First-principles data

Formula	Space group	System	Functional	Remark	Result	experiment
orthorhombic Co₃Cu₃Ni₂	Pmm2, #25	on the lattice of Co3Pd3Ni2	LDA	-	net magnetization 0.73 μB per atom	-
orthorhombic Ba₂TiPbO₆	Amm2, #38	+3% biaxial strain in the (001) plane	r2SCAN	doubtful	hole conductivity effective mass (directional harmonic mean) 1.341 m0; strain energy 20.16 meV per atom	-
trigonal PbSiGe₂	P3m1, #156	-0.75% uniaxial strain along [0001]	SevenNet-0 (machine-learned potential)	-	cell volume per atom 27.6 A^3/atom	-
ordered Mg₀.₅Cd₀.₅Cl₂	-	sheet, +4% uniaxial strain in its plane, at right angles to a shortest lattice vector, other dimensions held	PBEsol	-	electron affinity 3.74 eV	-
monoclinic GeSn₂S₃Se₃	Cm, #8	-	r2SCAN+rVV10	doubtful	hole conductivity effective mass (directional harmonic mean) 0.873 m0	-
hcp tin	P6₃/mmc, #194	-	rev-vdW-DF2	-	lowest optical-branch frequency at the BZ center (negative for an imaginary mode) 27.26 cm^-1	-
tetragonal GeO₂ (germanium dioxide)	P4₂/mnm, #136	on the lattice of TiO2	PBEsol	without LO-TO splitting	top zone-centre optical mode 713 cm^-1	unstrained GeO2 (rutile-type, P42/mnm): highest zone-centre phonon 873 cm⁻¹ (300 K, micro-Raman spectroscopy)
Bi₂Sb₄Se₃Te₆	-	sheet, +2% biaxial strain in its plane	HSE06	-	theoretical band gap E_g 0.87 eV	-